## YVO4 in I41/amd
r²SCAN0 results
calculated electronic band gap: 5.69 eV
measured: band gap = 3.7 eV (phosphor host, Eu activated)

## full-Heusler Ni<sub>2</sub>HfSn in Fm-3m, #225
OFR2 results
longitudinal sound speed c<sub>l</sub>: 4.61 km s⁻¹
transverse elastic wave velocity: 2.14 km s⁻¹
characteristic Debye temperature Θ: 287 K
measured: Debye temperature = 280 K (Heusler)

## Mn15Si26 in I-42d
optB88-vdW results
V/N: 12.1 Å3/atom
measured: volume = 12.18 Å³/atom (diffraction)

## Cr<sub>2</sub>N (dichromium nitride) in P-31m, #162
vdW-DF2 results
cell parameter a: 4.893 Å
c lattice constant: 4.594 Å
measured: a = 4.759 Å (hexagonal)

## forsterite (magnesium orthosilicate) in Pnma, #62, single point on the r2SCAN geometry
DD-r²SCANH results
calculated electronic band gap: 8.98 eV
measured: optical gap = 7.5 eV (forsterite, single crystal, onset of absorption, possibly excitonic, band gap may be higher, optical transmission)

## langasite-type STGS
HSEsol results
clamped-ion dielectric permittivity ε(∞): 3.14

## copper aluminate spinel
BEEF-vdW results
magnetic moment per atom: 0.14 μB/atom

## Ca<sub>4</sub>GdO(BO<sub>3</sub>)<sub>3</sub> (GdCOB) in Cm, #8
r²SCANh results
μ<sub>spin</sub>(Gd): 6.86 μB

## inverse spinel cobalt gallate in Imma, #74
HSE06+D3 results
remark: of the electrons alone, at long wavelengths
index of refraction (n): 1.97
optical birefringence: 0.0194
measured: CoGa2O4 (spinel, Fd-3m): refractive index = 2.212 (single crystal, at 300 nm, ellipsometry)

## rock-salt strontium sulfide in Fm-3m, #225
RPBE results
static dielectric constant ε<sub>0</sub>: 12.7
measured: static permittivity = 9.4

## GdAg<sub>2</sub> in I4/mmm, #139
vdW-DF2 results
ΔE<sub>f</sub>: -0.36 eV per atom

## D022 VNi<sub>3</sub> in I4/mmm, #139
rev-vdW-DF2 results
V/N: 11.0 Å3/atom
measured: volume = 11.31 Å³/atom (diffraction)

## scheelite-type PbWO4 in I41/a
r²SCAN+rVV10 results
compression modulus: 81 GPa
measured: bulk modulus = 64 GPa (scheelite, 298 K, isothermal, K' fixed at 4, high-pressure X-ray diffraction)

## CeRu2Si2 in I4/mmm
DFT (LDA) results
V/N: 16.3 Å3/atom
measured: volume = 17.15 Å³/atom (diffraction)

## Cu3Au-type ScPt<sub>3</sub>
DFT-PBE results
cell parameter a: 4.006 Å
measured: a = 3.958 Å (ordered Cu3Au type)

## CsGeI<sub>3</sub> (cesium germanium iodide) in R3m, #160
PBE0 results
calculated smallest direct band-gap energy E<sub>g</sub>,dir: 2.05 eV
measured: band gap = 1.6 eV